Computed values

formula	space group	case	theory	V/N [Å^3/atom]	experimental value
CaMg3Te4	Pm-3m	-	PET-OMAD-S (machine-learned potential)	27	-
Pt2Ge	I4/mmm	-	rev-vdW-DF2	17	-
TaNb3As2P2	Cm	-	DFT (r2SCAN)	17	-
lithium disulfide (LiS)	P-1	-	rev-vdW-DF2	18	-
ZrNbCN	P21/m	-	r²SCAN+D3(BJ)-ATM	12	-
Zn4SnTe5	I4/mmm	-	hybrid DFT (HSE06)	25	-
Ru3PdAl4	Im-3m	-	PET-OMAD-S (machine-learned potential)	13	-
HfSnPtSe6	R3	-	rVV10	25	-
W2AlNi	Pmm2	-	DFT (r2SCAN)	14	-
TiSiC2	P3m1	under an applied pressure of 6 GPa	DFT (PBEsol)	11	-
BaPb2Te3	P-3m1	-	PET-OMAD-S (machine-learned potential)	36	-
BaHOBr	P3m1	-	DFT (LDA)	20	-
Hf2MoPt	Fm-3m	-	r²SCAN+D3(BJ)	18	-
SiGeCl4	Pmn21	-	HSE06+D3	30	-
TiZn5	P2/m	-	DFT (PBEsol)	14	-
4H-ZnS	P63mc	at 5 GPa	Stillinger-Weber (force field)	19	ZnS (4-layer polytype, P63mc) at ambient pressure: volume 19.81 Å³/atom (diffraction)